Simulation summary

TaVO5 (I4mm) was studied in PBEsol, where its computed energy band gap equals 0.15 eV.

Within r2SCAN, VNa₂F₆ (P3̄m1, No. 164) is found to have a computed energy band gap of 0.00 eV.

MoWN₂ (P3̄m1, No. 164) ((0001) biaxial strain, ε = +2.4%) was studied in PBE, where its computed energy band gap equals 0.00 eV.

SrAl2HfO6 (R32) was studied in LDA, where its computed energy band gap equals 3.72 eV.

Within PBE, TaZrSiGe (Pmm2, No. 25) ((010) biaxial strain, ε = +1%) is found to have a computed energy band gap of 0.00 eV.

Li₂NaF₃ (Immm, No. 71) (at 6 gigapascals) was studied in PBEsol, where its computed energy band gap equals 8.05 eV.

WMoInCsO₈ (P3m1, No. 156) was studied in HSEsol, where its computed energy band gap equals 5.67 eV.

In₂SeS (Pmn2₁, No. 31) (at 6 gigapascals) was studied in RPBE+D3, where its computed energy band gap equals 0.35 eV.

Within HSE06@PBE, Zr₂N₂O (I4/mmm, No. 139) is found to have a computed energy band gap of 2.86 eV.

Cu2GaBTe4 (I-4) was studied in vdW-DF-cx, where its computed energy band gap equals 0.78 eV.

silver indium sulfide (AgInS₂) (R3̄m, No. 166) was studied in revTPSS, where its computed energy band gap equals 0.20 eV. In the lab, AgInS2 (phase not stated) shows a band gap of 1.9 eV (300 K, thermal gap).

Within PBE+D3(BJ), Ag₂ClI (P4mm, No. 99) is found to have a computed energy band gap of 1.27 eV.

Within RPBE, Ag₂NiPd (Pmmm, No. 47) ((010) biaxial strain, ε = -0.8%) is found to have a computed energy band gap of 0.00 eV.

Within HSE06, a 2D form of BiSbTe₃ is found to have a computed energy band gap of 1.15 eV.

Within r2SCAN+rVV10, Al₃ScC₃ (P6₃/mmc, No. 194) is found to have a computed energy band gap of 0.25 eV.

Within LDA, SnMg₂GeO₆ (R3, No. 146) is found to have a computed energy band gap of 2.86 eV.

monoclinic HfO2 (P21/c) was studied in HSE06@PBE, where its computed energy band gap equals 5.89 eV. Experiment gives it a band gap of 6.0 eV (monoclinic, approximate).

Within RPBE, altaite (lead telluride) is found to have a computed energy band gap of 0.74 eV. In the lab, it shows a band gap of 0.31 eV (cubic, 298 K).

SnW₃Se₅Te₃ (Pm, No. 6) (uniaxial strain ε = -1.5% along [010]) was studied in vdW-DF2, where its computed energy band gap equals 0.00 eV.

Within optB88-vdW, corundum (aluminum oxide) ((0001) biaxial strain, ε = -2.4%) is found to have a computed energy band gap of 6.34 eV. In experiments on unstrained Al2O3 (α (corundum), R-3c), the band gap is 9.0 eV (approximate value).

cesium arsenide (Cs₃As) (Fm3̄m, No. 225) (at 2 gigapascals) was studied in HSE06, where its computed energy band gap equals 1.09 eV.

La3Ti2N3O4 (I-4m2) was studied in PBEsol, where its computed energy band gap equals 0.96 eV.

Within r2SCAN, TaNbCo3Ga (P-6m2) is found to have a computed energy band gap of 0.00 eV.

BaGaGeH (P3m1) was studied in HSE06, where its computed energy band gap equals 0.81 eV.

AgNaO (F4̄3m, No. 216) ((001) biaxial strain, ε = -2%) was studied in PBE0, where its computed energy band gap equals 0.82 eV.

Within PBE+D4, tsumoite (bismuth monotelluride) (applied [0001]–[11̄00] shear of +1.5%) is found to have a computed energy band gap of 0.00 eV.

GeSiO₄ (Cmmm, No. 65) (uniaxial strain ε = -2% along [100]) was studied in GW (G₀W₀@PBE), where its computed energy band gap equals 5.19 eV.

Within HSE06, YInO3 (R3c) is found to have a computed energy band gap of 4.24 eV. As measured, YInO3 (P63cm) has a band gap of 3.8 eV (powder, diffuse reflectance edge).

Within rSCAN, TiNbBa₂O₆ (P4/mmm, No. 123) is found to have a computed energy band gap of 0.00 eV.

InGaAsSb (R3m, No. 160) was studied in PBE, where its computed energy band gap equals 0.00 eV.

B12PbGe (P4/mmm) was studied in HSE06, where its computed energy band gap equals 0.97 eV.

GaIn₃Se₄ (P3m1, No. 156) (+2% biaxial strain parallel to (0001), zero out-of-plane strain) was studied in HSE06@PBE, where its computed energy band gap equals 0.53 eV.